Crystal	Symmetry	System	Theory	Atomic volume [Å³/atom]	experiment
Rb2Li3InS4	Pmc21	-	r2SCAN	23.0	-
orthorhombic Pd2B	No. 58	-	r2SCAN+rVV10	12.6	volume 12.47 Å³/atom (diffraction)
Lu3BiV4O16	P-4m2	-	r2SCAN	13.1	-
hexagonal Ba3Al5	No. 194	-	r2SCAN	29.4	-
orthorhombic V4Cr8B16H	No. 35	no spin	r2SCAN	7.8	-
tetragonal CsCo2O4	No. 82	-	r2SCAN+U	19.6	-
hexagonal MoSi2N4	No. 194	-	r2SCAN+rVV10	10.2	-
cubic Y2RuGe	No. 225	-	r2SCAN	21.0	-
hexagonal Y2OsBI	No. 187	-	PBE	22.5	-
monoclinic Ca(NH2)2	No. 12	-	r2SCAN+rVV10	9.2	-
hexagonal BaLa4Y5	No. 194	no spin	PBE	36.0	-
tetragonal CsBr2F	No. 99	-	r2SCAN	33.7	-
PdTl2	I4/mcm	-	PBE	23.3	volume 21.58 Å³/atom (diffraction)
monoclinic Na4BaO3	No. 12	-	PBEsol	16.0	-
hexagonal TbThAl6	No. 187	-	r2SCAN	20.5	-
orthorhombic ThRhAs	No. 62	-	PBEsol	20.2	-
cubic ThNH	No. 216	-	r2SCAN+rVV10	14.5	-
monoclinic BaSi7N10	No. 7	-	r2SCAN	11.8	-
tetragonal CaHBr	No. 129	-	r2SCAN+rVV10	19.3	volume 19.62 Å³/atom (diffraction)
Li10MgCd2H16	R-3m	-	r2SCAN	9.4	-
hexagonal As2O3	No. 191	-	vdW-DF3-opt2	23.2	As2O3 (P21/c): volume 16.25 Å³/atom (100 K, diffraction)
tetragonal Zn3In2S4	No. 115	-	r2SCAN+rVV10	21.6	-
LiCuCl2	R-3m	-	r2SCAN	16.6	-
hexagonal CaLaSi	No. 194	-	r2SCAN	26.9	-
Th7Co3	P63mc	-	r2SCAN+rVV10	24.8	volume 25.82 Å³/atom (diffraction)
tetragonal YCoGe3	No. 107	-	r2SCAN	17.5	-
orthorhombic Rb2ZrF6	No. 71	-	r2SCAN	17.2	Rb2ZrF6 (P-3m1): volume 17.60 Å³/atom (diffraction)
beta-GaSe	No. 194	-	r2SCAN+rVV10	24.6	volume 24.13 Å³/atom (diffraction)
trigonal C11H9O10	No. 147	-	PBE0	13.6	-
orthorhombic MoSi2	No. 70	-	r2SCAN	13.3	MoSi2 (I4/mmm): volume 13.42 Å³/atom (diffraction)
tetragonal SrSc4TiRu4	No. 129	-	r2SCAN	22.0	-
triclinic Pb3Mg4TiO12	No. 1	-	r2SCAN+rVV10	11.5	-